ZnPt2In in #25, (010)-plane biaxial strain: +0.5% / PBEsol / V/N 15.9 Å³ per atom
1T-TaTe2 in #164 / rVV10 / V/N 28.2 Å³ per atom; vs experiment: TaTe2 (C2/m): volume = 26.32 Å³/atom (diffraction)
Pd4CuSi3 in P4/mmm / r2SCAN / V/N 13.7 Å³ per atom
Hg4SnGe3S4 in P3m1 / PET-OMAD-S (machine-learned potential) (remark: doubtful: it relaxed to a cell whose proportions differ from the given one's by over 8%) / V/N 22.6 Å³ per atom
CuAu-ordered Ga0.5Al0.5N, at 2.5 gigapascals / PBEsol / V/N 10.8 Å³ per atom
Ge3Sn in P-4m2 / PBEsol / V/N 25.6 Å³ per atom
Ruddlesden–Popper Sr3Ti2O7 in I4/mmm / LDA / V/N 12.4 Å³ per atom; vs experiment: volume = 12.92 Å³/atom (diffraction)
corundum-type V2O3, +0.8% strain applied along the [0001] axis / r2SCAN / V/N 10.0 Å³ per atom; vs experiment: unstrained V2O3 (R-3c): volume = 9.88 Å³/atom (diffraction)